Measurements on CaTaO2N (perovskite, Pnma) find a band gap of 2.4 eV. We ran r2SCAN with independent particles and HSE06's gap, where absorption reaches 1 per μm on CaTaO2N (Pmc2_1) (r²SCAN-relaxed geometry) (remark: by direct transitions alone, 0.27 eV above the indirect gap) and found that its theoretical E_g^opt is 2.95 eV.

We ran HSE06+D3 on lawrencite (FeCl2) (R-3m) (remark: D3 may have made this false) and found that its high-frequency dielectric constant is 3.41.

As measured, MnFe2O4 (Fd-3m) has a volume of 10.96 Å³/atom (diffraction). We ran r2SCAN+D3 on jacobsite (MnFe2O4) (remark: D3 may have made this false) and found that its mean atomic volume is 10.7 Å³/atom.

We ran optB88-vdW on L21 Rh2CuSn and found that its enthalpy of formation is -0.31 eV per atom.

As measured, LaNiC2 (Amm2) has a Debye temperature of 445 K (orthorhombic Amm2, calorimetric, low-temperature specific heat). We ran r2SCAN+rVV10 on LaNiC2 (Amm2) and found that its longitudinal elastic wave velocity is 6.22 km s⁻¹, its transverse sound velocity is 3.56 km s⁻¹ and its Debye temperature (Θ_D) is 489 K.

When Au2HfAl (Fm-3m) is calculated with vdW-DF2, the mean atomic volume is 19.6 Å³/atom.

We ran MS2 on α-FeP4 and found that its enthalpy of formation is -0.42 eV per atom.

Experiment gives CaF2 (Fm-3m) a highest zone-centre phonon of 323 cm⁻¹ (fluorite, single crystal, 300 K, Raman spectroscopy). When CaF2 (Fm-3m) is calculated with revPBE (remark: without LO-TO splitting), the top zone-centre optical mode is 292 1/cm.